Computed values

LaNi4In (Cmmm), element: Ni; r²SCAN, with a core hole; mean Ni 2p3/2 BE (with core hole): 852.12 eV; ΔE_B of Ni 2p3/2 (max − min over sites): 0.05 eV
lanthanum tantalate (Pbcm); r²SCAN+rVV10; V/N: 13.7 Å³/atom [observed: LaTaO4 (Cmc21): volume 13.70 Å³/atom (diffraction)]
HgCd3As2I2 (P21); the learned potential PET-MAD, at its own relaxed structure and not DFT's; volume after relaxation with a machine learning potential: 34.73 Å³/atom; MLIP formation energy (MLIP-relaxed structures): -0.379 eV atom⁻¹; MLIP energy above competing phases (MLIP-relaxed structures): -5 meV atom⁻¹
ordered HgTe0.5S0.5 (I-42d), temperature: 300; r²SCAN; Seebeck coefficient at zero doping and T = 300 K supported by both carrier scattering models: -75 uV/K
RaPoO3 (I4/mcm); r²SCAN+rVV10; V/N: 17.3 Å³/atom
Zr4RuOs3 (I4/mmm); r²SCAN; total magnetic moment per atom: 0.00 Bohr magnetons per atom
Sr6Si2NH (I4/m); HSE; theoretical VBM–CBM gap: 0.97 eV
CsCuCl2 (Cmcm); r²SCAN+rVV10; electron density-of-states effective mass: 0.40 m_e; effective electron mass m_n* in the direction of lowest mass: 0.31 m_e; electron effective mass in the heaviest direction: 0.47 m_e; vertical energy gap from the conduction band edge to the next band up: 1.40 eV; hole density-of-states effective mass: 5.12 m_e; minimum eigenvalue of the hole effective-mass tensor: 2.00 m_e
MoTc2Ge (Fm-3m); r²SCAN; density ρ: 10.50 g/cm3; decomposition energy ΔE_d (compound minus competing phases): 21 meV atom⁻¹; E_coh per atom: 5.60 eV atom⁻¹; total DOS at the Fermi energy: 0.48 per eV per atom
HgP4 (P2/m); r²SCAN+rVV10; density ρ: 4.67 g/cm3; decomposition energy ΔE_d (compound minus competing phases): 58 meV atom⁻¹; E_coh per atom: 2.93 eV atom⁻¹
NbOCl3·H2O (P2_1/m); HSE; theoretical VBM–CBM gap: 4.16 eV
mercurous tungstate (P2/c); r²SCAN+rVV10, averaged at 300 K; direction-averaged hole mass: 0.95 m_e
CaHgO2 (R-3m); r²SCANh; total magnetic moment per atom: 0.00 Bohr magnetons per atom
SrCoO2 (Fmmm); r²SCAN; electron band mass: 1.18 m_e
AlRhO3 (P6_3/mmc); r²SCAN; density ρ: 5.98 g/cm3; decomposition energy ΔE_d (compound minus competing phases): 20 meV atom⁻¹; E_coh per atom: 5.59 eV atom⁻¹
potassium beryllium phosphate (Pna2_1); r²SCAN+rVV10; ε_s: 6.2